Computed values

monoclinic NaCrV4O12 [C2/c] was studied in r²SCAN+U, where its average volume per atom equals 11.2 Å3/atom.

trigonal CsRbNi9In11 [P-3m1] was studied in r²SCAN+rVV10, where its calculated E_g equals 0.00 eV.

Within an estimate of Ce³⁺'s light (r²SCAN+U ΔSCF and a learned potential's force constants), monoclinic Li4Ca3Si2N6 [C2/c] is found to have an estimated Stokes shift for trivalent cerium of 0.24 eV and an estimated spectral width of each of the two luminescence bands of trivalent cerium at 300 K of 213 meV.

Within DFT-r2SCAN, the (110) face of orthorhombic RuSeS [Pmn21] is found to have a valence band maximum below the vacuum level of 4.82 eV.

NaZn6Mo16TcO56 [P1] was studied in DFT-r2SCAN (remark: the magnetic order is undecided), where its largest site-resolved magnetic moment equals 2.12 μ_B, its saturation magnetization equals 0.03 T and its energy by which FM order is favored over the best competing order equals 0.0 meV per magnetic atom.

Within DFT-r2SCAN, orthorhombic Nb6Si5 [Ccce] is found to have an average volume per atom of 16.6 Å3/atom.

Within DFT-HSE06, orthorhombic Mg3HfTa6O20 [Cmm2] is found to have a calculated E_g of 4.57 eV.

tetragonal VRuBe2 [I4/mmm] was studied in DFT-r2SCAN, where its average volume per atom equals 10.9 Å3/atom.

LaW2SbO9 [C2/c] was studied in DFT-r2SCAN, where its average volume per atom equals 17.1 Å3/atom.

CoNiSi2 [Pmn21] was studied in DFT-r2SCAN, where its formation energy equals -0.45 eV/atom.

cubic CsKO [P213] was studied in DFT-HSE06, where its calculated minimum direct band gap equals 2.64 eV and its calculated fundamental gap including spin–orbit effects equals 2.63 eV.

monoclinic TiSi5N8 [Pm] was studied in DFT-HSE06, where its calculated minimum direct band gap equals 3.67 eV, its density equals 3.27 g/cm^3 and its energy relative to competing phases equals 81 meV per atom.

La3SiPI2 [P21/m] was studied in r²SCAN+rVV10, where its formation energy equals -1.50 eV/atom.

tetragonal Ca4MgSn3 [I4/mcm] was studied in DFT-r2SCAN, where its average volume per atom equals 28.6 Å3/atom.

The (110) surface of InGa3As4 [P-43m] was studied in DFT-r2SCAN, where its E_surf equals 0.65 J m-2.

Within DFT-r2SCAN, the (110) face of cubic GaAl3As4 [P-43m] (remark: on (110), N next to Al, H to As) is found to have a kinetic barrier to dissociation of surface-bound NH3 with the r2SCAN meta-GGA of 0.49 eV and a NH3 dissociation TS energy (r2SCAN) of -1.27 eV.

hexagonal PrPtSb [P-6m2] was studied in DFT-r2SCAN, where its formation energy equals -1.25 eV/atom.

monoclinic Cu2Zn5BeAl2Se4S6 [C2] was studied in DFT-HSE06, where its magnetic moment equals 0.00 μB per atom.

CaYGaO4 [Pnma] was studied in a hybrid's calculation of manganese's light (HSE06 ΔSCF on r²SCAN+U's structure, scaled to measurement), where its Mn²⁺ emission energy equals 2.1 eV.

Within HSE06+MBD-FI (on r²SCAN+rVV10's structures), hexagonal TaHS2 [P-62c] (scheme: MBD-FI, parts: layers) is found to have an E_exf (HSE06+MBD-FI) of 13.1 meV/Å².

The (001) surface of ZrZn3Al4 [P4/mmm] was studied in DFT-r2SCAN, where its workfunction equals 4.21 eV.

ScTaGe [Pnma] was studied in DFT-r2SCAN, where its density equals 8.83 g/cm^3, its energy relative to competing phases equals 96 meV per atom, its energy of cohesion equals 5.86 eV/atom and its D(E_F) equals 0.70 per eV per atom.

Within r²SCAN+rVV10, tetragonal Ta16InSe7 [P4mm] is found to have a magnetic moment of 0.00 μB per atom.

The (102) face of orthorhombic CuTaS3 [Pnma] was studied in DFT-r2SCAN, where its E_surf equals 0.29 J m-2.

Na3VSe4 [P212121] was studied in r²SCAN+rVV10, where its formation energy equals -1.07 eV/atom.

Within the study of doping limits (r²SCAN+rVV10, against HSE06's band edges), monoclinic Sn3O4 [P21/c] is found to have a p-type doping limit above the VBM of 0.11 eV, an n-type Fermi-level pinning position below the conduction band edge of -0.30 eV and a lesser of the p-type doping limit above E_V and the n-type doping limit below E_C of -0.30 eV.

MgRuGa2 [P21/c] was studied in DFT-r2SCAN, where its average volume per atom equals 16.5 Å3/atom.

Within DFT-r2SCAN, monoclinic Sr5In [P21/c] is found to have an average volume per atom of 49.5 Å3/atom.

monoclinic Na4LiCu5O6F2 [P21/m] was studied in DFT-r2SCAN, where its highest zone-centre vibrational wavenumber excluding the longitudinal-optical (LO) shift equals 614 cm^-1.

Within DFT-r2SCAN, ZnTe is found to have a formation energy of -0.57 eV/atom. Experiment gives ZnTe (F-43m) a formation enthalpy of -119.2 kJ/mol, or -0.6177 eV/atom (zincblende, 298 K).

Mg3WN4 [Pmc21] was studied in DFT-HSE06, where its calculated minimum direct band gap equals 4.57 eV.

monoclinic W2Mo7Se4S62 [C2] was studied in HSE06+D3, where its magnetic moment equals 0.00 μB per atom.